Computed values

## Cs4IrO4 [C2/m], (010) surface, 6.7 Å film
DFT (LDA) results
largest atomic spin magnetic moment: 1.494 Bohr magnetons

## C-type Tm₂Si₂O₇
DFT-HSE06 results
remark: not the ground state
largest atomic spin magnetic moment: 1.974 Bohr magnetons

## Mg6VZnO8 [P4/mmm]
WC results
largest atomic spin magnetic moment: 2.600 Bohr magnetons

## monoclinic FeZrBr₆ [C2/m, monoclinic], Te_Br (site 2 of 2), 1 out of 24
DFT-HSE06 results
remark: doubtful: the run may have ended in a false, metastable or unconverged electronic or spin state
largest atomic spin magnetic moment: 3.639 Bohr magnetons

## rhombohedral KUF₆ [R3̄, rhombohedral]
DFT-HSE06 results
largest atomic spin magnetic moment: 0.858 Bohr magnetons

## Cs4RuO4 [C2/m], (010) surface, 13.2 Å film
DFT (LDA) results
largest atomic spin magnetic moment: 1.253 Bohr magnetons

## triclinic TiVO₄ [P1̄, triclinic]
DFT-r2SCAN results
largest atomic spin magnetic moment: 0.767 Bohr magnetons

## trigonal ScInAl₆N₈ [P3m1, trigonal], neutral V_N (site 1 of 8), 64 atoms/cell
HLE16 results
largest atomic spin magnetic moment: 0.106 Bohr magnetons

## CaCo3V4O12 [Im-3]
DFT-r2SCAN results
largest atomic spin magnetic moment: 2.384 Bohr magnetons

## monoclinic MnCl₄ [P2/c, monoclinic]
DFT (LDA) results
largest atomic spin magnetic moment: 2.920 Bohr magnetons

## tetragonal SrCuF₄ [I4/mcm, tetragonal]
PBEsol+D3(BJ) results
largest atomic spin magnetic moment: 0.704 Bohr magnetons

## tetragonal MnFe₂Ni₃ [P4/mmm, tetragonal], Cu_Ni (site 3 of 4), Cu doping level: 16.7%
HSE12s results
largest atomic spin magnetic moment: 4.004 Bohr magnetons

## rutile-type IrO₂, vanadium incorporated on the Ir sublattice, 1 out of 8
DFT-HSE06 results
largest atomic spin magnetic moment: 1.070 Bohr magnetons

## trigonal Ac₂O₃ [P3̄m1, trigonal], N_O (6-fold site), 1 out of 27
DFT-r2SCAN results
remark: doubtful: two programs disagree under PBEsol
largest atomic spin magnetic moment: 0.856 Bohr magnetons

## rhombohedral Mn₃WO₆ [R3̄, rhombohedral]
LDA+U results
remark: not the ground state
largest atomic spin magnetic moment: 4.466 Bohr magnetons
experimental value: Mn3WO6 (Ni3TeO6-type, R3): ordered moment = 4.4 μB (for Mn, 5 K, neutron powder diffraction)

## α-NiMoO4 [C2/m]
mBEEF results
largest atomic spin magnetic moment: 1.655 Bohr magnetons
experimental value: ordered moment = 1.62 μB (for Ni, 1.5 K, neutron powder diffraction)